Calculated properties

1. Pd2Te3 (P-3m1, No. 164): r2SCAN mean atomic volume 23.6 Å^3/atom
2. IrPt (P4/nmm, No. 129), Cu substitutional on Ir, 1 in 16: r2SCAN+SOC substitution energy -0.06 eV
3. post-perovskite magnesium metagermanate (Cmcm, No. 63), Ag substitutional on Mg, 1 in 6: HSE06 theoretical maximum gap around the Fermi energy 1.810 eV, theoretical energy separation between the highest filled and lowest empty states 1.797 eV, net spin magnetisation per cell 1 Bohr magnetons, largest atomic spin magnetic moment 0.483 Bohr magnetons [experiment: undoped MgGeO3 (Pbca): optical gap = 5.68 eV (polycrystal, 295 K, diffuse reflectance)]
4. famatinite Cu3SbS4, N substitutional on S, 12.5% N: PBEsol D(E) averaged from about 0.4 eV below to about 0.4 eV above EF 0.408 states/eV per atom
5. AlB2-type hafnium diboride (P6/mmm, No. 191), (10-11) surface, 10.6 Å film: HSE06 (remark: doubtful: it includes the strain energy of another functional's geometry) E_surf 3.19 J m⁻²
6. YHBrI (P-3m1, No. 164), 2D form, 2 layers: MS0 hole conductivity effective mass (directional harmonic mean) 1.105 mₑ
7. CaZnAsH (R-3m, No. 166): r2SCAN hole conductivity effective mass (directional harmonic mean) 0.243 mₑ
8. Cd3In2GeO8 (Cm, No. 8), neutral O vacancy (site 7 of 8), 28-atom cell: TASK theoretical maximum gap around the Fermi energy 1.651 eV, theoretical energy separation between the highest filled and lowest empty states 1.651 eV
9. TaPd2Zn (P4/mmm), (110) surface, 6.0 Å film: r2SCAN E_surf 2.02 J m⁻²
10. AlBr4 (P-1, No. 2), neutral H interstitial, 30-atom cell: PBE0-1/3 theoretical maximum gap around the Fermi energy 4.775 eV, theoretical energy separation between the highest filled and lowest empty states 4.775 eV, net spin magnetisation per cell 1 Bohr magnetons
11. TiSb3P (Pm): PBEsol mean atomic volume 23.3 Å^3/atom
12. La2ZnVO6 (R-3), neutral La vacancy, 30-atom cell, from the pure elements: r2SCAN defect formation energy 7.19 eV